SevenNet-l3i5 (machine-learned potential) gives Zr3Si5C8 [P3m1] (uniaxial strain ∥ [0001]: +2%) an atomic volume of 13.0 Å³/atom.
PET-OMat-S (machine-learned potential) gives Al3CoTaTi [Amm2] (biaxially strained by +0.75% in the (010) plane) an atomic volume of 15.1 Å³/atom.
r2SCAN+D3(BJ) predicts that W3NbSe8 [Pm] has an atomic volume of 21.1 Å³/atom.
As measured, NaNO2 (Imm2) has a volume of 13.92 Å³/atom (diffraction). DFT-LDA predicts that NaNO2 [Imm2] has an atomic volume of 12.1 Å³/atom.
optB88-vdW predicts that RuIr [R-3m] has an atomic volume of 14.2 Å³/atom.
DFT (PBE) predicts that Pt3Cd3Pb2 [Pmm2] has an atomic volume of 21.5 Å³/atom.
DFT (PBE) predicts that GeSiO4 [P2_1/c] (uniaxial strain ∥ [001]: +2%) has an atomic volume of 9.0 Å³/atom.
PET-OMat-S (machine-learned potential) gives YbZnS2 [R-3m] (at 2 GPa) (remark: doubtful: it relaxed to a cell whose proportions differ from the given one's by over 8%) an atomic volume of 19.1 Å³/atom.
In the lab, BN (P63/mmc) shows a volume of 9.04 Å³/atom (diffraction). DFT-LDA gives h-BN [P63/mmc] an atomic volume of 8.8 Å³/atom.
MACE-MPA-0+D3(BJ) (machine-learned potential) gives PdCuNa4F8 [P-1] an atomic volume of 13.0 Å³/atom.
PET-OMat-S (machine-learned potential) predicts that TaBiPb2S6 [C2/m] has an atomic volume of 25.4 Å³/atom.
r2SCAN meta-GGA predicts that Si2CGe [P-4m2] (biaxially strained by -1% in the (001) plane) has an atomic volume of 14.9 Å³/atom.
In experiments on MgTe (P63mc), the volume is 32.42 Å³/atom (diffraction). BLYP gives wurtzite MgTe an atomic volume of 36.2 Å³/atom.
SevenNet-l3i5+D3(BJ) (machine-learned potential) predicts that SnZrBa2O6 [Fm-3m] has an atomic volume of 14.8 Å³/atom.
PBE+U gives GaGd3P3 [Pnma] an atomic volume of 23.0 Å³/atom.
Measurements on LiCl (Fm-3m) find a volume of 17.00 Å³/atom (diffraction). DFT-LDA predicts that B2 LiCl has an atomic volume of 16.0 Å³/atom.